compound  space group  case  functional  least direct gap by G0W0 from r2SCAN [eV]  excess of the least direct gap over the band gap by G0W0 from r2SCAN [eV]  observed
PI3  #185  start: r²SCAN  G0W0@r2SCAN  3.38  0.10  -
CsNaAsH  #156  -  G0W0@r2SCAN  2.52  0.17  -
Cs2SnP2  #72  -  G0W0@r2SCAN  2.85  0.31  -
yavapaiite-type BaZr(PO4)2  -  -  G0W0@r2SCAN  7.59  0.05  -
AgLaOTe  #129  start: r²SCAN  G0W0@r2SCAN  2.61  0.00  -
CsBeI3  #71  start: r²SCAN  G0W0@r2SCAN  6.37  0.00  -
SbTeI  #156  start: r²SCAN  G0W0@r2SCAN  1.36  0.02  -
Ba2Mg2SnN4  #72  start: r²SCAN  G0W0@r2SCAN  2.91  0.00  -
ilmenite-type NaNbO3  #148  start: r²SCAN  G0W0@r2SCAN  6.31  0.00  NaNbO3 (Pbcm): smallest direct gap = 4.45 eV (295 K, spectroscopic ellipsometry)
NaZnInTe3  #9  start: r²SCAN  G0W0@r2SCAN  2.38  0.00  -
LiGe2As3  #9  -  G0W0@r2SCAN  1.03  0.21  -
monoclinic ZnWO4  -  -  G0W0@r2SCAN  4.58  0.00  -